Computed values

GW (G0W0 from HSE06) predicts that SnSi7 (Pmm2) (on the lattice of GeSi7) has a calculated band gap of 0.87 eV.
Experimentally, unstrained In2Te3 (α, F-43m) has a band gap of 1.1 eV (298 K). HSE06+D3(BJ) predicts that Bi2Te3-type In₂Te₃ (under uniaxial strain of +1.2% in the [0001] direction) has a calculated band gap of 0.00 eV.
When unstrained MgGeO3 (Pbca) is measured, the optical gap is 5.68 eV (polycrystal, 295 K, diffuse reflectance). HISS predicts that MgGeO₃ (P2₁/m) (+3.6% equibiaxial strain in (001), other strain components zero) has a calculated band gap of 6.00 eV.
HSE06 gives RbSr2TaO5 (Immm) a calculated band gap of 4.98 eV.
PBEsol+DMFT gives La₂PdSi (Amm2) a calculated band gap of 0.00 eV.
PBEsol predicts that MgZn₂SeTe₂ (I-4m2) has a calculated band gap of 1.36 eV.
HSE06 predicts that Ca₂La₄Sn₂CN (I4/mmm) has a calculated band gap of 0.00 eV.
Measurements on YPd2Sn (Fm-3m) at ambient pressure find a band gap of 0 eV (a metal, no gap). r2SCAN gives YPd2Sn (Fm-3m) (at 10 GPa) a calculated band gap of 0.00 eV.
HISS gives Cd4SSe2Te (R3m) a calculated band gap of 0.00 eV.
When unstrained CdSe (P63mc) is measured, the band gap is 1.74 eV (300 K). r2SCAN gives wurtzite CdSe (under uniaxial strain of -0.75% in the [11-20] direction) a calculated band gap of 1.07 eV.
r2SCANh gives ordered BaSe₀.₅Te₀.₅ (R-3m) a calculated band gap of 2.45 eV.
HSE06 gives Ge₃Si₆C (R3m) a calculated band gap of 0.00 eV.
GW (G0W0 from r2SCAN) gives B₃As₂Sb (P3m1) (-2.25% equibiaxial strain in (10-10), other strain components zero) a calculated band gap of 1.14 eV.
HISS predicts that CoCu₂ (P-3m1) has a calculated band gap of 0.00 eV.
evGW@r2SCAN gives ordered In₀.₂₅Ga₀.₇₅P₀.₇₅As₀.₂₅ (R3m) (ε_biax = -1.5% in the (0001) plane) a calculated band gap of 1.42 eV.
LDA+U predicts that delafossite CuInO2 (R-3m) has a calculated band gap of 0.70 eV.
HSE03+SOC gives CaLaIrCu (P3m1) a calculated band gap of 0.00 eV.
In the lab, unstrained AlN (hexagonal) shows a band gap of 6.2 eV (300 K, direct). r2SCANh gives AlN (Fm-3m) (ε_biax = +2.4% in the (001) plane) a calculated band gap of 5.62 eV.
HSE06 gives TaTiVCu (Ama2) a calculated band gap of 0.00 eV.
r2SCAN+D3(BJ)-ATM predicts that ordered In₀.₂₅Ga₀.₂₅Al₀.₅Sb (Cm) has a calculated band gap of 0.78 eV.
HSE06 predicts that HfSiGe₂O₈ (Cmmm) has a calculated band gap of 4.29 eV.
HSE06 predicts that HfIn (P2₁/m) (constrained to the NbIn lattice) has a calculated band gap of 0.00 eV.
HISS predicts that ordered Ga₀.₄Al₀.₆As₀.₈Sb₀.₂ (R3m) has a calculated band gap of 1.35 eV.
LDA gives Na₂LaTlI₆ (R3) (external pressure of 3 GPa) a calculated band gap of 2.71 eV.